First-principles data

Task: estimate the GGA-PBEsol result for a sheet of SnTiSe4 (remark: doubtful: it includes the strain energy of another functional's geometry).
Answer: formation energy -0.7 eV/atom

Task: estimate the r²SCAN result for GaScY2N4 (#166).
Answer: formation energy -1.5 eV/atom

Task: estimate the PET-MAD-S 1.6+D3(BJ) (machine-learned potential) result for a sheet of NbS2Cl2 (C2/m) (1 layer).
Answer: formation energy -1.3 eV/atom

Task: estimate the GGA-PBE result for Nb2NiS5 (#63) (remark: doubtful: it includes the strain energy of another functional's geometry).
Answer: formation energy -1.0 eV/atom

Task: estimate the GGA-PBE result for LaCuOS (P4/nmm).
Answer: formation energy -2.0 eV/atom

As measured, TiSi2 (Fddd) has a formation enthalpy of -160 kJ/mol (mass spectrometry).
Q: What does GGA-PBEsol give for C54-titanium disilicide?
A: The formation energy is -0.7 eV/atom.

Q: What does GGA-PBE give for In2Ga2AsSb3 (#8) (remark: doubtful: it includes the strain energy of another functional's geometry)?
A: The formation energy is -0.1 eV/atom.

Task: estimate the PET-MAD-S 1.6 (machine-learned potential) result for Pb2TiZr (#51) (remark: doubtful).
Answer: formation energy -0.1 eV/atom

Q: What does PET-MAD-S 1.6 (machine-learned potential) give for Pd2GeSi (#4)?
A: The formation energy is -0.3 eV/atom.

Q: What does GGA-PBEsol give for SiGe2N4 (#74) (remark: doubtful)?
A: The formation energy is -0.5 eV/atom.

Task: estimate the MACE-MPA-0 (machine-learned potential) result for Zr4CN3 (#221).
Answer: formation energy -1.6 eV/atom

Q: What does PBE+D3(BJ) give for In2Ga4Se3S3 (Cm)?
A: The formation energy is -0.6 eV/atom.

Task: estimate the SevenNet-l3i5 (machine-learned potential) result for Co3PdSi4 (R3).
Answer: formation energy -0.5 eV/atom

Q: What does GGA-PBEsol give for AlGaInAs3 (#44)?
A: The formation energy is -0.3 eV/atom.

Q: What does r2SCAN+D3(BJ) give for a sheet of WSeTe (#6) (1L)?
A: The formation energy is -0.2 eV/atom.

Task: estimate the PET-MAD-S 1.6 (machine-learned potential) result for AlGa5P4As2 (#156).
Answer: formation energy -0.5 eV/atom